Simulation summary

- BaCaSn₂O₆ [Pm]: rigid-ion Morse (force field) (remark: doubtful) volume 13.5 Å³ per atom
- rock-salt PbSe [Fm-3m]: PBEsol0 computed smallest direct gap 1.385 eV; vs measured: smallest direct gap = 0.29 eV (rocksalt, 300 K, direct)
- Cu2S [Cmcm]: WC (remark: doubtful: it relaxed to a cell whose proportions differ from the given one's by over 8%) volume 15.3 Å³ per atom; vs measured: Cu2S (P43212): volume = 15.02 Å³/atom (diffraction)
- rutile GeO₂ [P4₂/mnm]: PBEsol+D3(BJ) computed band gap 1.58 eV; vs measured: band gap = 4.68 eV (rutile, 10 K, optical absorption)
- pyrochlore In₂Mn₂O₇, spins ferromagnetic: PBEsol volume 10.4 Å³ per atom
- Ti₄Fe₂O [C2/m]: PBEsol (remark: doubtful: it includes the strain energy of another functional's geometry) formation energy -0.79 eV per atom
- CsCl-type LiPd: PBEsol volume 12.9 Å³ per atom; vs measured: volume = 13.31 Å³/atom (diffraction)
- SnHfGe₂ [P-4m2]: PBEsol density 6.439 g/cm³, mean distance to the nearest neighbour 2.639 Å, lattice constant a 4.310 Å, lattice constant c 6.143 Å, mean distance from the Hf site to its 4 nearest neighbours 2.632 Å
- TiPtSi [F-43m], on the lattice of HfPtSi: PBE mean electronic relative permittivity 19.32, long-wavelength refractive index (mean over directions) 4.395, birefringence (extraordinary less ordinary index) 0.000
- Ba3SrO4 [Pm-3m], +0.75% shear strain between [110] and [001]: PBE0@PBE computed band gap 4.41 eV
- Bi [P4/nmm]: PBE+D3(BJ) computed band gap 0.00 eV; vs measured: Bi (phase not stated): band gap = 0.8 eV (monolayer, planar honeycomb bonded to SiC(0001), topologically nontrivial gap)
- LiAuSb [F-43m], +1.5% uniaxial strain along [110]: LDA density of states at the Fermi level 0.399 states/eV per atom, mean Fermi velocity 8.362 10⁵ m/s, energy relative to the unstrained cell 0.420 meV/atom, uniaxial stress, positive in tension 0.463 GPa
- Na₂AgAsI₆ [Fm-3m], at 2 GPa: PBE lattice constant a 11.34 Å, density 4.506 g/cm³, mean distance to the nearest neighbour 3.055 Å, mean distance from the Na site to its 12 nearest neighbours 4.011 Å
- WMo3SSe7, sheet, +2% biaxial strain in its plane: HSE06@PBE (remark: doubtful) electron affinity 3.88 eV
- HfS₃ [P2₁/m], -3% uniaxial strain along [001]: HSE06@PBE computed band gap 1.97 eV; vs measured: unstrained HfS3 (ZrSe3 type, P21/m): optical gap = 2.8 eV (optical absorption)
- NiP [P6₃/mmc]: MACE-MPA-0 (machine-learned potential) volume 12.6 Å³ per atom; vs measured: NiP (Pbca): volume = 12.72 Å³/atom (diffraction)